First-principles data

With HSE, we obtain for AgPbBr₃ (Pm, monoclinic) ((001) biaxial strain, ε = +1.2%) a computed direct band gap of 3.325 eV. Calculations on Sr2Mn2OTe2F2 (I4/mmm) (on the lattice of Sr2Mn2OSe2F2) with r²SCAN yield a computed direct band gap of 1.045 eV. With PBEsol+SOC, we obtain for InAl₃As₂Sb₂ (R3m, rhombohedral) (at 6 GPa) a computed direct band gap of 0.486 eV. Calculations on magnesium telluride (MgTe) (P4₂/mnm, tetragonal) (at 1.5 GPa) with GGA-PBEsol yield a computed direct band gap of 2.462 eV. Experimentally, MgTe (F-43m) at ambient pressure has a band gap of 3.6 eV. With GW (G0W0 from r2SCAN), we obtain for wurtzite beryllium telluride a computed direct band gap of 3.942 eV. Experimentally, BeTe (zinc blende, F-43m) has a smallest direct gap of 4.1 eV (300 K, optical reflection). With HSE, we obtain for Sc₂AlN₃ (Immm, orthorhombic) a computed direct band gap of 2.891 eV. Calculations on TiIrCdAl (F-43m, cubic) with CAM-B3LYP yield a computed direct band gap of 3.625 eV. Calculations on magnesium monoxide (MgO) (under +3% shear between [001] and [110]) with GGA-PBEsol yield a computed direct band gap of 4.499 eV. Experimentally, unstrained MgO (rock-salt, Fm-3m) has a band gap of 7.8 eV (approximate).